| crystal | symmetry | case | functional | calculated band gap [eV] | measured |
|---|---|---|---|---|---|
| Ca₃SnTa₄O₁₄ | R3̄m, No. 166 | - | DFT-LDA | 1.27 | - |
| dhcp K | P63/mmc | - | r2SCAN meta-GGA | 0.00 | K (phase not stated): band gap 0 eV (a metal, no gap) |
| InAl₂P₃ (100) surface | Imm2, No. 44 | 7.9-Å-thick slab | HSE06@PBE | 2.25 | - |
| Pb4Hf2ZrNbO12 | I4/mmm | - | TPSS | 0.00 | - |
| K₆Au₂Si₃Ge₅ | Pm, No. 6 | - | DFT (PBEsol) | 0.59 | - |
| ScGaAl₆N₈ | P1, No. 1 | - | r2SCAN0 | 6.12 | - |
| hcp Y (112̄0) surface | - | 9.0-Å-thick slab | DFT-LDA | 0.00 | bulk Y (α, P63/mmc): band gap 0 eV (a metal, no gap) |
| orthorhombic tridymite (SiO2) | C2221 | (110) surface, 13.1 Å film | DFT-LDA | 1.47 | bulk SiO2 (amorphous, fused silica): band gap 9.0 eV (298 K) |
| Cs2AgBiBr6 | P4/mmm | - | DFT (PBEsol) | 0.00 | Cs2AgBiBr6 (cubic): band gap 1.95 eV |
| Ru₂CoNi | Pmmm, No. 47 | - | r2SCAN+rVV10 | 0.00 | - |
| Na₃AsS₄ | I4̄3m, No. 217 | - | HSE06@PBE | 2.52 | - |
| NbS₂ (001) surface | I4₁/amd, No. 141 | 4.8-Å-thick slab | RPBE | 0.00 | bulk NbS2 (P63/mmc): band gap 0 eV (a metal, no gap) |